GaAl2N3 in C2/m, (100) surface, 18.5 Å film; HSE06; computed band gap 3.18 eV; vs experimental value: GaAl2N3 (alloy, P63mc): band gap 4.87 eV (film, optical transmittance and reflectance)
Sc2Rh4Ag2B in I4/mmm; HISS; computed band gap 0.00 eV
(11-20)-oriented NiCo4Fe surface in P3m1, 3.7 Å thin film; HSE06; computed band gap 0.00 eV
HfSeTe in P-3m1, sheet, 3-layer; r2SCAN+D3(BJ) (remark: doubtful: the gap is so narrow that the bands may be crossed or inverted); computed band gap 0.12 eV
(010)-oriented InBi3Te6 surface in Cmc2_1, 7.6 Å thin film; PBEsol; computed band gap 0.64 eV
Gd2S3-type yttrium(III) oxide; MGGAC; computed band gap 3.54 eV; vs experimental value: Y2O3 (cubic, Ia-3): band gap 5.6 eV
Ti3Mo2Pt in P4/mmm, (110) surface, 4.4 Å film; LDA; computed band gap 0.00 eV
NiCu4 in I4/m; HSE06; computed band gap 0.00 eV; vs experimental value: Cu0.8Ni0.2 (alloy): band gap 0 eV (metallic, no gap)
SnZnCa in Pnma; HSEsol; computed band gap 0.00 eV
(110)-oriented Bi2Ni2ZrMg surface in I-42d, 4.4 Å thin film; r2SCAN; computed band gap 0.43 eV
NaSnF2Br in P21/m, (001) surface, 7.7 Å film; HSE06; computed band gap 4.42 eV
TiSe in P-6m2, (11-20) surface, 10.1 Å film; HISS; computed band gap 0.00 eV
OsLi2Cl6 in R-3; LDA; computed band gap 0.00 eV
IrKS2, (11-20) film, ca. 11 Å thick, in the ordered crystal's own setting; HSE06; computed band gap 1.40 eV
(110)-oriented Zn5NbZr4 surface in P4/mmm, 4.8 Å thin film; r2SCAN; computed band gap 0.00 eV
(001)-oriented Ti2NiO5 surface in Cmcm, 14.8 Å thin film; HSE06; computed band gap 3.37 eV